Calculated properties

r2SCAN gives LaCrO3 (space group No. 221) (remark: not the ground state) a crystal density of 6.769 g/cc, an average distance from each atom to its closest neighbor of 2.103 angstrom, a lattice parameter along the a axis of 3.884 angstrom and a mean distance between the chromium site and the 6 closest atoms of 1.942 angstrom. Measurements on it find a = 3.9 Å (diffraction). Measurements on LaCrO3 (Pnma) find a density of 6.65 g/cm³ (theoretical full density).
PBEsol predicts that Ta3VS10 (space group No. 6) (at 5 GPa) has a crystal density of 5.100 g/cc, an average distance from each atom to its closest neighbor of 2.220 angstrom and a mean radius of the first coordination shell around the sulfur site of 2.338 angstrom.
r2SCAN predicts that Zr2Si3O10 (space group No. 5) has a crystal density of 1.721 g/cc, an average distance from each atom to its closest neighbor of 1.689 angstrom, a lattice parameter along the a axis of 11.40 angstrom, a cell parameter along the b axis of 12.70 angstrom, a unit cell dimension c of 7.777 angstrom and an angle between the a and c axes of the conventional cell of 133.0 deg.
PBE gives TiBiMn2O6 (space group No. 146) a crystal density of 6.388 g/cc, an average distance from each atom to its closest neighbor of 1.998 angstrom, a lattice parameter along the a axis of 5.297 angstrom, a unit cell dimension c of 14.85 angstrom and a mean distance between the manganese site and the 6 closest atoms of 2.126 angstrom.
PBE predicts that WMoSe6 (space group Cmmm) has a crystal density of 4.766 g/cc, an average distance from each atom to its closest neighbor of 2.466 angstrom, a lattice parameter along the a axis of 9.606 angstrom, a cell parameter along the b axis of 16.66 angstrom, a unit cell dimension c of 9.843 angstrom and a mean distance between the selenium site and the 2 closest atoms of 2.481 angstrom.
PBEsol predicts that BaO2 (space group No. 65) has a crystal density of 5.701 g/cc, an average distance from each atom to its closest neighbor of 1.909 angstrom, a lattice parameter along the a axis of 3.883 angstrom, a cell parameter along the b axis of 7.182 angstrom, a unit cell dimension c of 3.537 angstrom and a minimum distance from Ba to any other atom of 2.731 angstrom. When BaO2 (tetragonal, I4/mmm) is measured, the density is 5.43 g/cm³.
PBEsol predicts that Ge4SSe2Te (space group No. 12) has a crystal density of 5.785 g/cc, an average distance from each atom to its closest neighbor of 2.764 angstrom, a lattice parameter along the a axis of 13.14 angstrom, a cell parameter along the b axis of 3.956 angstrom, a unit cell dimension c of 6.811 angstrom and an angle between the a and c axes of the conventional cell of 99.62 deg.
PBE gives Co2ZrSi2 (space group I4/mmm) a crystal density of 6.507 g/cc, an average distance from each atom to its closest neighbor of 2.374 angstrom, a lattice parameter along the a axis of 3.742 angstrom, a unit cell dimension c of 9.668 angstrom and a mean distance between the zirconium site and the 16 closest atoms of 2.977 angstrom.
PBE gives GeBi2Se2Te2 (space group Pmm2) a crystal density of 6.529 g/cc, an average distance from each atom to its closest neighbor of 2.805 angstrom, a lattice parameter along the a axis of 5.980 angstrom, a cell parameter along the b axis of 6.133 angstrom, a unit cell dimension c of 12.53 angstrom and a mean radius of the first coordination shell around the bismuth site of 3.022 angstrom.
PBE gives NaLaHf2O6 (space group No. 38) (relaxed from the Cm phase) a crystal density of 7.329 g/cc, an average distance from each atom to its closest neighbor of 2.141 angstrom, a lattice parameter along the a axis of 8.278 angstrom, a cell parameter along the b axis of 5.768 angstrom, a unit cell dimension c of 5.835 angstrom and a minimum distance from Hf to any other atom of 2.033 angstrom.
PBE gives WMoS6 (space group Pmma) a crystal density of 2.984 g/cc, an average distance from each atom to its closest neighbor of 2.220 angstrom, a lattice parameter along the a axis of 8.975 angstrom, a cell parameter along the b axis of 8.979 angstrom, a unit cell dimension c of 6.521 angstrom and a mean radius of the first coordination shell around the sulfur site of 2.284 angstrom.
PBEsol predicts that AlNO4 (space group No. 154) has a crystal density of 2.959 g/cc, an average distance from each atom to its closest neighbor of 1.439 angstrom, a lattice parameter along the a axis of 4.413 angstrom, a unit cell dimension c of 10.48 angstrom and a minimum distance from Al to any other atom of 1.788 angstrom.
PBEsol predicts that BaPbHf2O6 (space group P4/mmm) has a crystal density of 9.392 g/cc, an average distance from each atom to its closest neighbor of 2.231 angstrom, a lattice parameter along the a axis of 4.132 angstrom, a unit cell dimension c of 8.259 angstrom and a mean distance between the lead site and the 12 closest atoms of 2.914 angstrom.
PBE predicts that Mn2NiAgAl4 (space group No. 47) has a crystal density of 5.839 g/cc, an average distance from each atom to its closest neighbor of 2.597 angstrom, a lattice parameter along the a axis of 2.798 angstrom, a cell parameter along the b axis of 5.612 angstrom, a unit cell dimension c of 6.962 angstrom and a mean distance between the silver site and the 12 closest atoms of 2.746 angstrom.
PBEsol predicts that LiSbS2 (space group No. 15) has a crystal density of 4.055 g/cc, a lattice parameter along the a axis of 7.597 angstrom, a cell parameter along the b axis of 7.610 angstrom, a unit cell dimension c of 6.650 angstrom, an angle between the a and c axes of the conventional cell of 124.8 deg and a minimum distance from Li to any other atom of 2.668 angstrom. In experiments on LiSbS2 (C2/c), a = 8.021, b = 7.924, c = 6.699 Å (293 K, powder X-ray diffraction, on the paper's own axes).
PBE gives Sr2MgBiO6 (space group Fm-3m) a crystal density of 5.946 g/cc, an average distance from each atom to its closest neighbor of 2.224 angstrom, a lattice parameter along the a axis of 8.260 angstrom and a mean distance between the bismuth site and the 6 closest atoms of 2.086 angstrom.
PBE predicts that Ca4Sc2Mn2O11 (space group No. 123) (remark: not the ground state) has a crystal density of 3.841 g/cc, an average distance from each atom to its closest neighbor of 2.054 angstrom, a lattice parameter along the a axis of 5.533 angstrom, a unit cell dimension c of 7.571 angstrom and a mean distance between the scandium site and the 5 closest atoms of 1.991 angstrom.
PBEsol predicts that B2 PdIn (under uniaxial strain of -2% in the [110] direction) has a crystal density of 10.81 g/cc, an average distance from each atom to its closest neighbor of 2.789 angstrom, a smallest first-neighbour distance of indium of 2.789 angstrom, a maximum first-shell In–neighbour separation r_max of 2.822 angstrom and an average transverse strain of 0.801 %.
PBE gives InAl2BN4 (space group No. 156) a crystal density of 4.545 g/cc, an average distance from each atom to its closest neighbor of 1.807 angstrom, a lattice parameter along the a axis of 3.112 angstrom, a unit cell dimension c of 10.27 angstrom and a mean distance between the indium site and the 4 closest atoms of 2.088 angstrom.
LDA gives Pb2TaSnO6 (space group No. 123) a crystal density of 10.14 g/cc, an average distance from each atom to its closest neighbor of 2.166 angstrom, a lattice parameter along the a axis of 5.731 angstrom, a unit cell dimension c of 4.041 angstrom and a mean distance between the lead site and the 12 closest atoms of 2.863 angstrom.
PBE predicts that Mg2HgZn2Te5 (space group R3m) (R3m order with 12% unlike pairs) has a crystal density of 5.130 g/cc, an average distance from each atom to its closest neighbor of 2.744 angstrom, a lattice parameter along the a axis of 4.533 angstrom and a unit cell dimension c of 111.1 angstrom.
PBEsol predicts that LaFe4P12 (space group Im-3) (+1.5% biaxial strain in the (001) plane) has a crystal density of 5.134 g/cc, an average distance from each atom to its closest neighbor of 2.277 angstrom, a smallest first-neighbour distance of lanthanum of 2.962 angstrom, a maximum first-shell La–neighbour separation r_max of 3.378 angstrom and a strain perpendicular to the (001) plane of -0.674 %. As measured, unstrained LaFe4P12 (Im-3) has a density of 5.08 g/cm³ (X-ray density, X-ray diffraction).
PBEsol gives NiCu (space group No. 221) a crystal density of 9.360 g/cc, an average distance from each atom to its closest neighbor of 2.415 angstrom, a lattice parameter along the a axis of 2.789 angstrom and a minimum distance from Ni to any other atom of 2.415 angstrom.
r2SCAN gives IrNiSi2 (space group No. 31) a crystal density of 9.602 g/cc, an average distance from each atom to its closest neighbor of 2.351 angstrom, a lattice parameter along the a axis of 3.449 angstrom, a cell parameter along the b axis of 5.230 angstrom, a unit cell dimension c of 5.889 angstrom and a mean distance between the iridium site and the 10 closest atoms of 2.568 angstrom.
rev-vdW-DF2 predicts that ordered Ge0.5Sn0.5O (space group No. 99) has a crystal density of 5.791 g/cc, an average distance from each atom to its closest neighbor of 2.136 angstrom, a lattice parameter along the a axis of 3.724 angstrom, a unit cell dimension c of 4.618 angstrom and a mean distance between the germanium site and the 4 closest atoms of 2.106 angstrom.
PBEsol gives MnTe (space group No. 194) a crystal density of 7.052 g/cc, an average distance from each atom to its closest neighbor of 2.781 angstrom, a lattice parameter along the a axis of 3.989 angstrom, a unit cell dimension c of 6.238 angstrom and a mean distance between the tellurium site and the 6 closest atoms of 2.781 angstrom. Experiment gives it a density of 6 g/cm³ (hexagonal, 298 K) and a = 4.143 Å (α, NiAs type, 293 K).
r2SCAN+D3(BJ) gives alpha-ScHO2 a crystal density of 3.305 g/cc, an average distance from each atom to its closest neighbor of 1.442 angstrom, a lattice parameter along the a axis of 10.29 angstrom, a cell parameter along the b axis of 3.211 angstrom, a unit cell dimension c of 4.743 angstrom and a minimum distance from Sc to any other atom of 2.052 angstrom. Experiment gives ScHO2 (orthorhombic, Cmcm) a density of 3020 kg/m³.
PBEsol gives WTaN2 (space group No. 156) a crystal density of 13.34 g/cc, an average distance from each atom to its closest neighbor of 1.961 angstrom, a lattice parameter along the a axis of 3.030 angstrom, a unit cell dimension c of 6.150 angstrom and a mean distance between the tantalum site and the 4 closest atoms of 2.047 angstrom.
PBEsol predicts that ordered Ta0.5Nb0.5C (space group No. 164) has a crystal density of 11.26 g/cc, an average distance from each atom to its closest neighbor of 2.220 angstrom, a lattice parameter along the a axis of 3.145 angstrom and a unit cell dimension c of 15.39 angstrom.
PBE predicts that VMn3N (space group Pm-3m) has a crystal density of 7.362 g/cc, an average distance from each atom to its closest neighbor of 2.019 angstrom, a lattice parameter along the a axis of 3.728 angstrom and a mean distance between the manganese site and the 2 closest atoms of 1.864 angstrom.
PBE predicts that TiCoIrAl (space group No. 99) has a crystal density of 9.993 g/cc, an average distance from each atom to its closest neighbor of 2.573 angstrom, a lattice parameter along the a axis of 2.999 angstrom, a unit cell dimension c of 6.021 angstrom and a mean distance between the iridium site and the 14 closest atoms of 2.802 angstrom.
r2SCAN predicts that Ag8S (space group No. 71) (initial space group Imm2) has a crystal density of 8.531 g/cc, an average distance from each atom to its closest neighbor of 2.554 angstrom, a lattice parameter along the a axis of 6.009 angstrom, a cell parameter along the b axis of 7.360 angstrom, a unit cell dimension c of 7.879 angstrom and a minimum distance from Ag to any other atom of 2.384 angstrom.